GGA-PBE run on rock salt HfN (remark: without LO-TO splitting) finished: highest-frequency Γ mode without LO–TO splitting = 480 cm^-1
r²SCAN run on Nb2CuAl [Pmmm], +2% biaxial strain in the (001) plane finished: lowest zone-center optical phonon frequency (negative if imaginary) = 102.2 cm^-1
GGA-PBEsol run on HfTaNb2N4 [P2/m], at 10 GPa finished: cell volume per atom = 10 Å^3/atom
GGA-PBEsol run on orthorhombic Ti2SnGeO8 [Cmm2], on the lattice of Si2SnGeO8 finished: average nearest-neighbor distance = 1.841 Å, average distance from the Ti site to its 6 nearest neighbors = 1.880 Å
HSE06@PBE run on ZnSnO3 [R32] finished: theoretical band gap Eg = 3.0 eV [experiment: ZnSnO3 (R-3): optical gap 3.7 eV (at an unstated temperature, by optical absorption)]
PET-MAD-S 1.6 (machine-learned potential) run on rhombohedral Pd4Al3Si [R3] finished: E_f = -0.8 eV/atom
SCAN run on hexagonal PdFe [P-6m2] finished: net spin moment = 1.6 μ_B/atom [experiment: PdFe (alloy, Fm-3m): saturation moment per atom 1.685 μB (magnetic induction)]
PBE0@PBE run on hexagonal SnMoS4 [P-6m2] finished: theoretical min. direct gap = 2.224 eV
revPBE run on rhombohedral SrGa2ZrO6 [R32] (remark: doubtful: it includes the strain energy of another functional's geometry) finished: E_f = -2.1 eV/atom
GGA-PBE run on stumpflite (PtSb) finished: θD^el = 195.5 K
HSE06@PBE run on GaTe, two-dimensional structure, +1.5% biaxial strain in its plane finished: electron affinity = 3.7 eV
GGA-PBEsol run on rhombohedral SnGeTe2 [R-3m], -2% biaxial strain in the (11-20) plane finished: strain energy per atom = 8.081 meV/atom, avg. in-plane stress (+ = tension) = -2.350 GPa
HSE06@PBE run on orthorhombic W3MoS4Se4 [Pmm2], +2% biaxial strain in the (010) plane finished: theoretical band gap Eg = 0.9 eV
GGA-PBE run on α-Fe finished: average DOS within approximately ±0.2 eV of the Fermi level = 0.964 states/eV per atom, average Fermi velocity = 3.961 10⁵ m/s, spin polarization P close to the Fermi level = 39.99 %, maximum local spin moment = 2.253 Bohr magnetons [experiment: ordered moment 2.175 μB (α, for Fe, 300 K, spin moment)]
GGA-PBEsol run on Ni3Si [Pm-3m], -1% biaxial strain in the (001) plane (remark: without LO-TO splitting) finished: highest-frequency Γ mode without LO–TO splitting = 347 cm^-1
GGA-PBE run on orthorhombic BaSrTi2O6 [Amm2], +3% biaxial strain in the (001) plane finished: strain energy per atom = 15.54 meV/atom, avg. in-plane stress (+ = tension) = 6.739 GPa
r²SCAN run on Hf2WC3 [I4/mmm] (remark: doubtful: it includes the strain energy of another functional's geometry) finished: E_f = -0.7 eV/atom
r²SCAN run on Ge3Si5 [Amm2], +4.5% biaxial strain in the (001) plane finished: strain energy per atom = 40.86 meV/atom, avg. in-plane stress (+ = tension) = 6.561 GPa
GGA-PBEsol run on wurtzite ZnSe finished: theoretical min. direct gap = 1.292 eV [experiment: band gap 2.8 eV (wurtzite, 300 K, direct)]
GGA-PBEsol run on tetragonal Fe3IrPtNi [P4mm], on the lattice of Fe3CoPtNi finished: average DOS within approximately ±0.2 eV of the Fermi level = 1.219 states/eV per atom, spin polarization P close to the Fermi level = -24.90 %, maximum local spin moment = 2.705 Bohr magnetons
rev-vdW-DF2 run on monoclinic Ge4S2SeTe [Pm] finished: me* = 0.30 m_e
GGA-PBEsol run on monoclinic Li2MnO3, +1.5% uniaxial strain along [100] (remark: not the ground state) finished: cell volume per atom = 8 Å^3/atom [experiment: unstrained Li2MnO3 (C2/m): volume 8.24 Å³/atom (diffraction)]
GGA-PBEsol run on delta′-Ti2N [I41/amd], -2.4% biaxial strain in the (001) plane finished: cell volume per atom = 12 Å^3/atom [experiment: unstrained Ti2N (I41/amd): volume 12.58 Å³/atom (diffraction)]
WC run on SrHg2PAs [P4mm] finished: theoretical band gap Eg = 0.0 eV
GGA-PBE run on chalcopyrite AgGaSe2 finished: cell volume per atom = 26 Å^3/atom [experiment: volume 24.26 Å³/atom (diffraction)]
EAM (force field) run on rhombohedral PtPdNi2 [R3m] (remark: without LO-TO splitting) finished: highest-frequency Γ mode without LO–TO splitting = 278 cm^-1
GGA-PBE run on Cu6SnSb [Pmm2], +3% uniaxial strain along [001], other dimensions held finished: average nearest-neighbor distance = 2.663 Å, minimum distance from Cu to its nearest neighbors = 2.614 Å, longest Cu–X distance (X = first-shell neighbor) = 3.217 Å
PET-OMAD-S (machine-learned potential) run on AgInO2 [R-3m], at 20 GPa finished: cell volume per atom = 12 Å^3/atom
GGA-PBE run on rhombohedral LaBiRu2O6 [R3] finished: average DOS within approximately ±0.2 eV of the Fermi level = 0.611 states/eV per atom, spin polarization P close to the Fermi level = -70.45 %, maximum local spin moment = 0.841 Bohr magnetons
GLLB-SC run on orthorhombic GaAl2As3 [Imm2], at 6 GPa finished: harmonic average of the effective mass of holes over crystal directions = 0.252 m_e
GGA-PBE run on orthorhombic Co2SnSi [Imm2], -1% biaxial strain in the (100) plane finished: cell volume per atom = 15 Å^3/atom
r²SCAN run on monoclinic Li3AgCr2O6 [C2/m] finished: net spin moment = 0.3 μ_B/atom